First-principles data

formula, symmetry, case, functional, remark, result, lab value
monoclinic BeCdHg4Zn2Te8, Cm, -, HLE17, -, calculated smallest direct gap 0.475 eV, -
orthorhombic Ta3CaN, Cmcm, -, PBEsol, -, formation energy -0.16 eV per atom, -
tetragonal TiAg3, P4/nmm, -, PET-MAD-S 1.6 (machine-learned potential), -, bulk modulus 98 GPa, -
SrAg2Te2, P-3m1, -, HSE06, doubtful: the cell is unstable against strain in DFT, shear modulus (Hill average) 9.55 GPa; Young's modulus (Hill average) 26.60 GPa; elastic constant C11 67.24 GPa; elastic constant C12 29.73 GPa; elastic constant C13 27.89 GPa; elastic constant C33 64.80 GPa, -
rhombohedral MoAlO2, R-3m, pressurized to 8 GPa, r²SCAN, -, lattice constant a 2.749 Å; lattice constant c 19.47 Å; density 6.057 g/cm³; mean distance to the nearest neighbour 1.926 Å; shortest distance from Al to its first shell of neighbours 1.867 Å; longest distance from Al to its first shell of neighbours 1.867 Å, -
orthorhombic TiNiAl4, F222, -, LDA, doubtful: it includes the strain energy of another functional's geometry, formation energy -0.25 eV per atom, -
HfNbLiCuSn4, Pmm2, -, PET-OMat-S (machine-learned potential), without LO-TO splitting, highest zone-center phonon frequency 427 cm⁻¹, -
TiVO4, Pmc21, -, BLYP, -, calculated band gap 0.00 eV, -
cubic TaMoNiAl, F-43m, -, r²SCAN, -, elastic constant C44 79.62 GPa; Poisson's ratio (Hill average) 0.322; longitudinal speed of sound in a polycrystal 5.429 km/s; transverse speed of sound in a polycrystal 2.780 km/s; elastic Debye temperature 378.6 K, -
kawazulite (Bi2Te2Se), -, +3% [11-20] uniaxial strain, HSE06+D3, -, calculated band gap 0.48 eV, "unstrained Bi2Te2Se (kawazulite, rhombohedral tetradymite-type, R-3m): band gap = 0.3 eV (single crystal, 295 K, infrared reflectance with Kramers-Kronig analysis)"
monoclinic Sc2Ga2SnO8, C2/m, -, r²SCAN, doubtful, hole mass (harmonic mean over directions) 3.423 m_e, -
orthorhombic TaCo6Ti5, Cmmm, pressurized to 5 GPa, PBEsol+DMFT, -, calculated band gap 0.00 eV, -
cubic BiTlF6, Fm-3m, +2.4% axial strain along [001] at fixed cross-section, PBEsol, -, mean electron effective mass 0.40 electron masses, -
monoclinic Ba2Ag2Bi2Se3S3, Pm, -, revTPSS, doubtful: it includes the strain energy of another functional's geometry, formation energy -0.94 eV per atom, -
trigonal CrNb3C2N2, P3m1, -, MACE-MPA-0 (machine-learned potential), without LO-TO splitting, highest zone-center phonon frequency 554 cm⁻¹, -
MoSn2S6, P-31m, -, vdW-DF, -, volume 24.2 Å³ per atom, -